- cubic TaZn7 (space group Fm-3m, cubic), under uniaxial strain of -1.5% in the [111] direction: optB88-vdW density of states within about 0.2 eV of the Fermi level 0.295 states/eV per atom
- trigonal ordered In0.25Ga0.75P (space group P3m1, trigonal): SOGGA (remark: doubtful: it includes the strain energy of another functional's geometry) formation energy -0.28 eV/atom
- tetragonal ordered LaIr2Ge0.5Sn1.5 (space group P-4m2, tetragonal): DFT (r2SCAN) density of states within about 0.2 eV of the Fermi level 0.540 states/eV per atom
- triclinic C7H7BrN2S (space group P-1, triclinic), pressure: 2 GPa: rVV10 volume 10.4 Å³/atom; vs lab value: C7H7BrN2S (P-1) at ambient pressure: volume = 11.90 Å³/atom (100 K, diffraction)
- rhombohedral NiSe2 (space group R-3m, rhombohedral): rVV10 volume 20.8 Å³/atom; vs lab value: NiSe2 (Pa-3): volume = 17.65 Å³/atom (diffraction)
- ScTaCo4Ga2 (space group P-6m2): HISS calculated band gap 0.00 eV
- rhombohedral Fe3GeMg2 (space group R-3m, rhombohedral): MS0 density of states within about 0.2 eV of the Fermi level 0.607 states/eV per atom, spin polarisation near the Fermi level -46.45 %, largest spin moment on one atom 2.099 μB
- orthorhombic Li4MgP2 (space group Cmmm, orthorhombic): RPA@r2SCAN formation energy -0.37 eV/atom
- TaMo2B2 (space group P4/mbm), +2.4% biaxial strain in the (001) plane, other dimensions held: DFT (r2SCAN) mean distance to the nearest neighbour 2.249 Å, shortest distance from Mo to its first shell of neighbours 2.410 Å, longest distance from Mo to its first shell of neighbours 2.480 Å
- rhombohedral NbNi3 (space group R-3m, rhombohedral): DFT (r2SCAN) calculated band gap 0.00 eV
- orthorhombic GeO (space group Cmce, orthorhombic): DFT (LDA) calculated band gap 1.69 eV
- rhombohedral GeInP (space group R3m, rhombohedral): hybrid DFT (HSE06) density of states within about 0.2 eV of the Fermi level 0.269 states/eV per atom, mean Fermi velocity 8.528 10⁵ m/s
- monoclinic Cu6Ni (space group C2/m, monoclinic), under uniaxial strain of -0.75% in the [010] direction: GFN1-xTB (tight binding) volume 13.6 Å³/atom
- hexagonal CoFe3Zr2 (space group P6_3/mmc, hexagonal): MACE-MPA-0 (machine-learned potential) volume 14.5 Å³/atom
- monoclinic ordered PbSnSe0.5Te0.75S0.75 (space group Pm, monoclinic): r2SCANh (remark: doubtful) calculated band gap 0.37 eV
- trigonal C2Se2SnTi3 (space group P3m1, trigonal), pressure: 4 GPa: DFT (r2SCAN) volume 14.9 Å³/atom